GeHf2N4 in Pm, monoclinic was studied in GGA-PBEsol, where its density ρ equals 7.851 g/cm^3, its avg. NN distance rNN equals 1.944 Å, its a-axis lattice constant equals 8.075 Å, its b-axis lattice constant equals 3.353 Å, its c-axis length equals 8.508 Å and its conventional-cell β equals 116.9 degrees. Within GGA-PBE, LaTi2NbO7 in Cmcm is found to have a density ρ of 5.273 g/cm^3, an avg. NN distance rNN of 1.978 Å, an a-axis lattice constant of 10.38 Å, a b-axis lattice constant of 7.107 Å, a c-axis length of 7.501 Å and an average Ti-site bond length (7 nearest neighbors) of 2.286 Å. Within GGA-PBEsol, Ba2Sc2CAs2 in P-6m2, hexagonal is found to have a density ρ of 4.711 g/cm^3, an avg. NN distance rNN of 2.706 Å, an a-axis lattice constant of 4.030 Å, a c-axis length of 13.19 Å and an average Ba-site bond length (4 nearest neighbors) of 3.094 Å. Zn3As2 in P42/nmc, tetragonal was studied in r²SCAN, where its density ρ equals 5.663 g/cm^3, its avg. NN distance rNN equals 2.441 Å, its a-axis lattice constant equals 8.322 Å, its c-axis length equals 11.72 Å and its first-shell ⟨d⟩ at the As site equals 2.499 Å. In the lab, it shows a density of 5.578 g/cm³ (D5_9, tetragonal) and a = 8.34, c = 11.78 Å (D5_9 type). In2Ga2AlAs5 in R3m was studied in GGA-PBEsol, where its density ρ equals 5.132 g/cm^3, its avg. NN distance rNN equals 2.488 Å, its a-axis lattice constant equals 4.129 Å, its c-axis length equals 50.67 Å and its average As-site bond length (4 nearest neighbors) equals 2.532 Å. Within r²SCAN, Ta4NbW3C4 in Pm, monoclinic is found to have a density ρ of 14.72 g/cm^3, an avg. NN distance rNN of 2.151 Å, an a-axis lattice constant of 4.817 Å, a b-axis lattice constant of 3.096 Å, a c-axis length of 10.71 Å and a conventional-cell β of 90.06 degrees. Within r²SCAN, Sn2SiC in Cm, monoclinic is found to have a density ρ of 5.224 g/cm^3, an avg. NN distance rNN of 2.152 Å, an a-axis lattice constant of 16.64 Å, a b-axis lattice constant of 3.324 Å, a c-axis length of 6.578 Å and a conventional-cell β of 104.2 degrees. SnZnTe2 in R3m, rhombohedral was studied in rev-vdW-DF2, where its density ρ equals 5.500 g/cm^3, its avg. NN distance rNN equals 2.717 Å, its a-axis lattice constant equals 4.283 Å, its c-axis length equals 25.04 Å and its average Te-site bond length (3 nearest neighbors) equals 2.766 Å. Within GGA-PBEsol, WCrN2 in P-3m1, trigonal (remark: doubtful) is found to have a density ρ of 12.18 g/cm^3, an avg. NN distance rNN of 2.064 Å, an a-axis lattice constant of 2.775 Å, a c-axis length of 5.393 Å and an average Cr-site bond length (6 nearest neighbors) of 2.034 Å. Within GGA-PBEsol, hexagonal WSi2 in P6422, hexagonal is found to have a density ρ of 9.945 g/cm^3, an avg. NN distance rNN of 2.564 Å, an a-axis lattice constant of 4.583 Å, a c-axis length of 6.611 Å and an average W-site bond length (10 nearest neighbors) of 2.618 Å. In experiments on WSi2 (P6422), the density is 10.12 g/cm³ (CrSi2 type (C40), X-ray density) and a = 4.614, c = 6.414 Å (CrSi2 type, hexagonal, 300 K). Within GGA-PBE, Zr2Al3C4 in P63/mmc, hexagonal is found to have a density ρ of 4.752 g/cm^3, an avg. NN distance rNN of 2.117 Å, an a-axis lattice constant of 3.358 Å, a c-axis length of 22.29 Å and an average Zr-site bond length (6 nearest neighbors) of 2.410 Å. In the lab, Zr2Al3C4 (P63/mmc) shows a = 3.34 Å (film, in-plane X-ray diffraction). In the lab, Zr2Al3C4 (P63mc) shows a density of 4.73 g/cm³ (ceramic). Within GGA-PBEsol, Fe2Co3Pd3 in P-4m2, tetragonal is found to have a density ρ of 10.14 g/cm^3, an avg. NN distance rNN of 2.553 Å, an a-axis lattice constant of 3.696 Å, a c-axis length of 7.287 Å and an average Pd-site bond length (12 nearest neighbors) of 2.614 Å. CrRuO3 in R3c, rhombohedral was studied in GGA-PBE (remark: not the ground state), where its density ρ equals 6.578 g/cm^3, its avg. NN distance rNN equals 1.972 Å, its a-axis lattice constant equals 5.092 Å, its c-axis length equals 13.56 Å and its average Ru-site bond length (6 nearest neighbors) equals 2.060 Å. Within GGA-PBEsol, Sr2ZrTiO6 in I4/m, tetragonal is found to have a density ρ of 5.360 g/cm^3, an avg. NN distance rNN of 2.096 Å, an a-axis lattice constant of 5.610 Å, a c-axis length of 8.077 Å and an average Zr-site bond length (6 nearest neighbors) of 2.077 Å. CeO2 in I41/amd, tetragonal was studied in LDA, where its density ρ equals 5.491 g/cm^3, its avg. NN distance rNN equals 2.209 Å, its a-axis lattice constant equals 4.233 Å, its c-axis length equals 11.62 Å and its smallest separation between any cerium atom and another atom equals 2.209 Å. In the lab, CeO2 (Fm-3m) shows a density of 7.3 g/cm³ (approximate). PbNiCo2O4 in P2/m, monoclinic was studied in GGA-PBEsol, where its density ρ equals 8.604 g/cm^3, its avg. NN distance rNN equals 1.935 Å, its a-axis lattice constant equals 4.836 Å, its b-axis lattice constant equals 2.900 Å, its c-axis length equals 6.356 Å and its conventional-cell β equals 104.2 degrees. CoCuAl5 in Cm was studied in GGA-PBEsol, where its density ρ equals 4.356 g/cm^3, its avg. NN distance rNN equals 2.525 Å, its a-axis lattice constant equals 8.784 Å, its b-axis lattice constant equals 2.790 Å, its c-axis length equals 8.017 Å and its conventional-cell β equals 92.54 degrees. Within GGA-PBEsol, Sc2YAlO6 in Cm, monoclinic is found to have a density ρ of 4.194 g/cm^3, an avg. NN distance rNN of 1.979 Å, an a-axis lattice constant of 11.51 Å, a b-axis lattice constant of 3.163 Å, a c-axis length of 6.831 Å and a conventional-cell β of 105.9 degrees. C15 ZrV2 in Fd-3m was studied in r²SCAN, where its density ρ equals 6.510 g/cm^3, its avg. NN distance rNN equals 2.741 Å, its a-axis lattice constant equals 7.331 Å and its average Zr-site bond length (16 nearest neighbors) equals 3.073 Å. In the lab, it shows a density of 6.4 g/cm³ and a = 7.416 Å (MgCu2 type). InAlSn4P2 in P-6m2, hexagonal was studied in GGA-PBEsol, where its density ρ equals 6.033 g/cm^3, its avg. NN distance rNN equals 2.805 Å, its a-axis lattice constant equals 3.785 Å, its c-axis length equals 15.06 Å and its average P-site bond length (6 nearest neighbors) equals 2.737 Å. Within GGA-PBE, ZnF2 in Fm-3m, cubic is found to have a density ρ of 5.253 g/cm^3, an avg. NN distance rNN of 2.198 Å, an a-axis lattice constant of 5.075 Å and an average Zn-site bond length (8 nearest neighbors) of 2.198 Å. In the lab, ZnF2 (tetragonal, P42/mnm) shows a density of 4.84 g/cm³. Within GGA-PBE, Y3Sc2N5 in R-3m, rhombohedral is found to have a density ρ of 5.269 g/cm^3, an avg. NN distance rNN of 2.361 Å, an a-axis lattice constant of 3.364 Å and an average Y-site bond length (6 nearest neighbors) of 2.413 Å. Within GGA-PBE, Rb4VS4 in P-43m, cubic (+2% biaxial strain in the (110) plane) is found to have a density ρ of 2.799 g/cm^3, an avg. NN distance rNN of 2.733 Å, a minimum distance from V to its nearest neighbors of 2.251 Å, a longest V–neighbour distance in the first coordination sphere of 2.251 Å and a strain component in the direction normal to (110) of -1.524 %. LuPb2NbO6 in P4/mmm was studied in r²SCAN, where its density ρ equals 9.005 g/cm^3, its avg. NN distance rNN equals 2.178 Å, its a-axis lattice constant equals 4.166 Å, its c-axis length equals 8.268 Å and its average Nb-site bond length (2 nearest neighbors) equals 1.925 Å.